{"formula": "Hf2CrN", "sg": "R-3m", "xc": "DFT (PBEsol)", "remark": "without LO-TO splitting", "top optical phonon [cm-1]": 516}
{"formula": "Cd3TeS2", "sg": "C2, #5", "xc": "Stillinger-Weber (force field)", "remark": "doubtful; without LO-TO splitting", "top optical phonon [cm-1]": 312}
{"formula": "Na3PS4", "sg": "Pmn2_1, #31", "case": "on the lattice of Ag3PS4", "observed": "unstrained Na3PS4 (P-421c): highest zone-centre phonon 570 cm⁻¹ (powder, 100 K, Raman)", "xc": "DFT (PBEsol)", "remark": "without LO-TO splitting", "top optical phonon [cm-1]": 582}
{"formula": "NiCo3", "sg": "Pmmm, #47", "xc": "EAM (force field)", "remark": "without LO-TO splitting", "top optical phonon [cm-1]": 317}
{"formula": "B19 TiAu", "sg": "Pmma", "case": "-3% biaxial strain in the (100) plane, other dimensions held", "xc": "HSE06 hybrid DFT", "remark": "without LO-TO splitting", "top optical phonon [cm-1]": 254}
{"formula": "cotunnite-type ZrO2", "sg": "Pnma", "observed": "ZrO2 (monoclinic, P21/c): highest zone-centre phonon 753 cm⁻¹ (powder, Raman spectroscopy)", "xc": "DFT-LDA", "remark": "without LO-TO splitting", "top optical phonon [cm-1]": 694}
{"formula": "MgLa2ZrO6", "sg": "R-3", "xc": "MACE-MPA-0 (machine-learned potential)", "remark": "without LO-TO splitting", "top optical phonon [cm-1]": 669}
{"formula": "Fe2Pt", "sg": "Fd-3m, #227", "xc": "DFT (PBEsol)", "remark": "without LO-TO splitting", "top optical phonon [cm-1]": 338}
{"formula": "Ba3Mg3Sb2AsH3", "sg": "R3, #146", "xc": "HSE06 hybrid DFT", "remark": "without LO-TO splitting", "top optical phonon [cm-1]": 1024}
{"formula": "HfRuNiZn", "sg": "Pmmm", "xc": "PET-OMat-S (machine-learned potential)", "remark": "without LO-TO splitting", "top optical phonon [cm-1]": 235}
{"formula": "In2Sb", "sg": "P6_3/mmc, #194", "xc": "HISS+SOC", "remark": "without LO-TO splitting", "top optical phonon [cm-1]": 116}
{"formula": "LuFe2Si2", "sg": "I4/mmm, #139", "xc": "DFT (PBEsol)", "remark": "without LO-TO splitting", "top optical phonon [cm-1]": 437}
{"formula": "La2PtPb3", "sg": "Imm2, #44", "xc": "DFT (PBEsol)", "remark": "without LO-TO splitting", "top optical phonon [cm-1]": 137}
{"formula": "Nb2Co3Cu", "sg": "R-3m, #166", "xc": "r2SCAN meta-GGA", "remark": "doubtful: the cells may be in different spin or electronic states, so their differences needn't come from the stated change; without LO-TO splitting", "top optical phonon [cm-1]": 381}
{"formula": "FrLiHgS2", "sg": "I-4m2, #119", "case": "+1.5% shear strain between [110] and [001]", "xc": "DFT (PBEsol)", "remark": "without LO-TO splitting", "top optical phonon [cm-1]": 302}
{"formula": "ZnZr3", "sg": "P-6m2, #187", "xc": "HSE06 hybrid DFT", "remark": "without LO-TO splitting", "top optical phonon [cm-1]": 191}